Task: estimate the PBEsol result for KMgAgTe2 (No. 119).
Answer: computed E_gap 1.37 eV

Q: What does PET-MAD-S 1.6 (machine-learned potential) give for Rb2KPdCl4F2 (C2/m) (remark: doubtful: the cell and its end members may not have kept one structure)?
A: The mixing energy relative to Rb2KPdF6 and Rb2KPdCl6 in the I4/m structure is -4.737 meV per atom.

Task: estimate the r2SCAN result for YVO4 (No. 63).
Answer: E − E(I41/amd) 96.31 meV per atom

Task: estimate the HISS result for Nb (Fddd).
Answer: computed E_gap 0.00 eV
Experiment gives Nb (phase not stated) a band gap of 0 eV (a metal, no gap).

Task: estimate the PBEsol result for MgZnSe2 (P-4m2) (+2.25% biaxial strain in the (001) plane).
Answer: volume per atom 24.5 Å³ per atom

Q: What does PBEsol give for Ba2RuInO6 (No. 225) (remark: not the ground state)?
A: The net magnetic moment μ is 0.30 Bohr magnetons per atom.

Task: estimate the optB88-vdW result for CdAt2 (No. 166).
Answer: electron effective mass m* 0.13 m₀

Task: estimate the DD-PBE0 result for 1T-HfS2 (P-3m1) (at 4 GPa).
Answer: computed smallest valence-to-conduction band gap at the same k-point 2.255 eV

Q: What does HSE06 give for Ge3Te4 (No. 166)?
A: The computed E_gap is 0.00 eV.

Q: What does HSE06 give for ThCr2Si2-type SrRh2As2?
A: The density of states within about 0.2 eV of the Fermi energy is 0.358 states/eV per atom.

Task: estimate the HSE06 result for Al2O3 (R-3).
Answer: computed E_gap 7.90 eV
Measurements on Al2O3 (α (sapphire), R-3c) find a band gap of 8.8 eV.

Task: estimate the PET-OMAD-S (machine-learned potential) result for InAlBP3 (No. 31).
Answer: ΔHf -0.21 eV per atom

Task: estimate the r2SCAN result for chalcopyrite MgSiAs2 (under biaxial strain of -3% in the (110) plane, other dimensions fixed).
Answer: mean nearest-neighbor separation 2.375 Å, shortest As nearest-neighbour distance 2.316 Å and longest center-to-vertex distance in the As coordination polyhedron 2.566 Å

Task: estimate the TM result for TiNbCoSi2 (No. 119) (7.5 GPa).
Answer: computed E_gap 0.00 eV

Q: What does r2SCAN give for GaAlBP3 (P3m1)?
A: The electron effective mass m* is 0.37 m₀.

Q: What does rVV10 give for Sn6SSeTe4 (P3m1) (remark: doubtful: the cell is unstable against strain in DFT)?
A: The elastic modulus C11 is 70.56 GPa, the elastic modulus C12 is 22.83 GPa, the elastic modulus C13 is 23.55 GPa, the elastic modulus C33 is 37.10 GPa and the elastic modulus C44 is -98.13 GPa.

Q: What does evGW@r2SCAN give for ordered GaSe0.5S0.5 (No. 10)?
A: The computed E_gap is 2.73 eV.

Task: estimate the PBEsol result for Ba2InBiO6 (R-3) (remark: without LO-TO splitting).
Answer: highest Γ-point phonon frequency 642 1/cm

Q: What does PBEsol give for KNaHfF6 (P312) (remark: without LO-TO splitting)?
A: The highest Γ-point phonon frequency is 573 1/cm.

Q: What does rVV10 give for alpha-GeSe?
A: The volume per atom is 25.0 Å³ per atom.
Experiment gives it a volume of 22.57 Å³/atom (diffraction).

Q: What does MACE-MPA-0 (machine-learned potential) give for AgInSO5 (No. 15)?
A: The volume per atom is 14.4 Å³ per atom.

Task: estimate the HSE06 result for ZrRh2Cu (No. 123).
Answer: wavenumber of the lowest-lying optical phonon at the Brillouin zone centre (negative if imaginary) 138.0 1/cm

Task: estimate the B3LYP result for AuO2F6 (No. 2).
Answer: net magnetic moment μ 0.11 Bohr magnetons per atom

Q: What does HSE06 give for VWIrNi (No. 47)?
A: The transverse sound velocity vt of the polycrystalline aggregate is 3.069 km s⁻¹ and the θD from elastic constants is 431.9 K.